Simulation summary

compound & symmetry & system & experimental value & functional & remark & computed VBM–CBM gap [eV] \\
\hline
O1 S2 Y2 & P2_1/c & - & - & HSE03 & - & 3.4 \\
CoNiSi & Pnma & (110) surface, 5.9 Å film & - & hybrid DFT (HSE06) & - & 0.0 \\
Ag5 Pt1 & P4/mmm & (110) surface, film 4.0 angstroms in thickness & - & hybrid DFT (HSE06) & - & 0.0 \\
Hf1 Te6 Ti2 & P-31c & - & - & HSE06+D3(BJ) & - & 0.0 \\
Ag1 La5 Zn4 & - & slab model of the (110) surface, approx. thickness 8 Å, Li instead of the outermost Ag & - & hybrid DFT (HSE06) & - & 0.0 \\
TaNb2W2Si10 & Fmmm & (001) surface, 11.4 Å film & - & DFT (PBEsol) & - & 0.0 \\
BaFeRhAs2 & I-4m2 & (100) surface, 7.9 Å film & - & PBEsol+DMFT & - & 0.0 \\
In3 Pd2 Pt1 Y3 & P-62m & - & - & HSE12s & - & 0.0 \\
As2 Co4 Hf1 & P4_2/mnm & (100) surface, film 3.5 angstroms in thickness & - & hybrid DFT (HSE06) & - & 0.0 \\
Pt5Ag6 & - & (100) film, about 9 Å thick ({211} on the underlying cubic axes), with Pd for the outermost Pt & - & PBEsol+DMFT & - & 0.0 \\
Ba1 Si2 Zn2 & I4/mmm & (100) surface, film 4.4 angstroms in thickness & - & DFT (LDA) & - & 0.0 \\
shandite-type Pd3Tl2S2 & - & - & - & hybrid DFT (HSE06) & - & 0.0 \\
D022 VPt3 & I4/mmm & (100) surface, 7.7 Å film & - & DFT (r2SCAN) & - & 0.0 \\
In4 Pd1 Y5 & P4/mmm & (110) surface, film 7.4 angstroms in thickness & - & HISS & - & 0.0 \\
Cr1 Fr1 Se2 & R-3m & (11-20) surface, film 7.7 angstroms in thickness & - & DFT (r2SCAN) & - & 0.4 \\
S6 Sn2 Ti1 & P-31m & - & - & LDA (VWN) & - & 0.0 \\
F7 In1 Lu1 Sc1 & Immm & - & - & DFT (LDA) & - & 3.8 \\
CdGeN2 & Pna21 & (010) surface, 13.7 Å film & - & HSEsol+SOC & - & 2.1 \\
YNi2Zn4 & I4/mmm & (101) surface, 11.7 Å film & - & hybrid DFT (HSE06) & - & 0.0 \\
Bi1 P1 Sr2 Zn1 & P2_1/m & (010) surface, film 4.5 angstroms in thickness & - & HISS+SOC & - & 1.6 \\
Pt3 Se5 Te1 & R3 & freestanding sheet, 1 monolayer & - & HSE06+D3(BJ) & - & 1.7 \\
Ga4 Mg1 Yb1 & P-6m2 & (11-20) surface, film 4.4 angstroms in thickness & - & hybrid DFT (HSE06) & - & 0.0 \\
Hg2Zn2STe3 & P1 & - & - & hybrid DFT (HSE06) & - & 0.7 \\
Hf2Ge & I4/mcm & (101) surface, 4.1 Å film & bulk Hf2Ge (I4/mcm): band gap 0 eV (metallic, no gap) & hybrid DFT (HSE06) & - & 0.0 \\
Mg3Zr4 & - & (101) film, about 9 Å thick ({771} on the underlying cubic axes), with In for the outermost Mg & - & vdW-DF3-opt2 & - & 0.0 \\
ordered CsCl0.75Br0.25 & I4/mmm & - & - & PBEsol+D3 & - & 4.5 \\
Hf2 S7 Se1 Zr2 & Cm & freestanding sheet, 2 ML & - & HSE12 & doubtful: the k-mesh, or the interpolation on it, may be too coarse & 2.0 \\
Ag1 Ca1 Pd1 Si2 & I-4m2 & - & - & hybrid DFT (HSE06) & - & 0.0 \\
O6 Ru2 Sr1 & P-31m & (10-11) surface, film 13.5 angstroms in thickness & bulk O6 Ru2 Sr1 (P-31m): band gap 0.4 eV (single crystal, 10 K, Ru L3 RIXS) & DFT (r2SCAN) & - & 0.0 \\
Au5 In1 Y4 & P4/mmm & (110) surface, film 10.0 angstroms in thickness & - & DFT (PBEsol) & - & 0.0 \\
Zr6Ga2P & P-62m & - & - & hybrid DFT (HSE06) & - & 0.0 \\
Ag1 Al5 Ni4 & P4/mmm & - & - & DFT (r2SCAN) & - & 0.0 \\